{"compound": "intermetallic Mg₆CuGa₂", "space_group": "P6̄2m", "method": "PET-OMat-S (machine-learned potential)", "lowest q = 0 optical phonon frequency ν_opt (minus sign if imaginary) [cm-1]": 69.41}
{"compound": "PbSnS2", "space_group": "P63mc", "system": "on the lattice of CdSnS2", "method": "r2SCAN+rVV10", "theoretical E_g [eV]": 0.00, "experiment": "unstrained PbSnS2 (Pnma): optical gap = 1.05 eV"}
{"compound": "ZrW₂Mo₂C₅ (zirconium tungsten molybdenum carbide)", "space_group": "P3m1", "method": "MACE-MPA-0 (machine-learned potential)", "remark": "without LO-TO splitting", "ω_max(Γ) [cm-1]": 605}
{"compound": "PbSi₄C₂Ge₃", "space_group": "Imm2", "method": "r2SCAN", "V/N [Å^3/atom]": 18.0}
{"compound": "intermetallic Y₂Ir₂Cu", "space_group": "Immm", "system": "-1.5% [010] uniaxial strain", "method": "HSE06", "lowest q = 0 optical phonon frequency ν_opt (minus sign if imaginary) [cm-1]": 87.07}
{"compound": "La3Y3Al2C2", "space_group": "Fmmm", "method": "PET-OMat-S (machine-learned potential)", "V/N [Å^3/atom]": 25.7}
{"compound": "hexagonal zinc telluride", "space_group": "P6₃mc", "system": "+4.5% [0001] uniaxial strain", "method": "r2SCAN", "theoretical E_g [eV]": 1.48, "experiment": "ZnTe (P63mc): band gap = 2.3 eV (nanostructure, micro-photoluminescence of single nanowires at room temperature)"}
{"compound": "TiSi3C4", "space_group": "Amm2", "system": "+1% biaxial strain in the (001) plane", "method": "GFN1-xTB (tight binding)", "E(ε) − E(0) [meV/atom]": 1.999, "half-trace of the in-plane stress tensor (compression negative) [GPa]": 2.806}
{"compound": "Mg5ZnO6", "space_group": "P-6m2", "system": "at 2 GPa", "method": "PBEsol0", "theoretical lowest direct bandgap [eV]": 5.300}
{"compound": "ZrTiSi₂ (zirconium titanium silicide)", "space_group": "Pmc2₁", "method": "HISS", "remark": "doubtful: it includes the strain energy of another functional's geometry", "total-energy difference E − E_Pmn21 [meV/atom]": 27.21}
{"compound": "SnMg₂GeO₆", "space_group": "C2/m", "method": "LDA+U", "remark": "doubtful", "direction-averaged hole mass m_h (harmonic mean) [m_e]": 1.980}
{"compound": "potassium tetrafluorozincate", "space_group": "I4/mmm", "method": "B3PW91", "theoretical lowest direct bandgap [eV]": 8.342}
{"compound": "GaB₂P₂Sb", "space_group": "P3m1", "method": "PBEsol+SOC", "remark": "doubtful: the gap is so narrow that the bands may be crossed or inverted", "theoretical lowest direct bandgap [eV]": 0.344}
{"compound": "Al₃BP₄", "space_group": "R3m", "system": "constrained to the Al₃BAs₄ lattice", "method": "HSE06", "theoretical lowest direct bandgap [eV]": 1.595}
{"compound": "Li₂CdThTe₄ (lithium cadmium thorium telluride)", "space_group": "P2/m", "method": "r2SCAN", "V/N [Å^3/atom]": 29.4}
{"compound": "C54-titanium disilicide", "method": "AM05", "V/N [Å^3/atom]": 13.7, "experiment": "volume = 14.14 Å³/atom (diffraction)"}